With DFT-r2SCAN, we obtain for VTi3C3N (Cm) an average volume per atom of 9.6 Å³/atom.

With DFT-r2SCAN, we obtain for silver(I) selenide (Pnma) an average volume per atom of 20.4 Å³/atom. In experiments on Ag2Se (P212121), the volume is 19.80 Å³/atom (diffraction).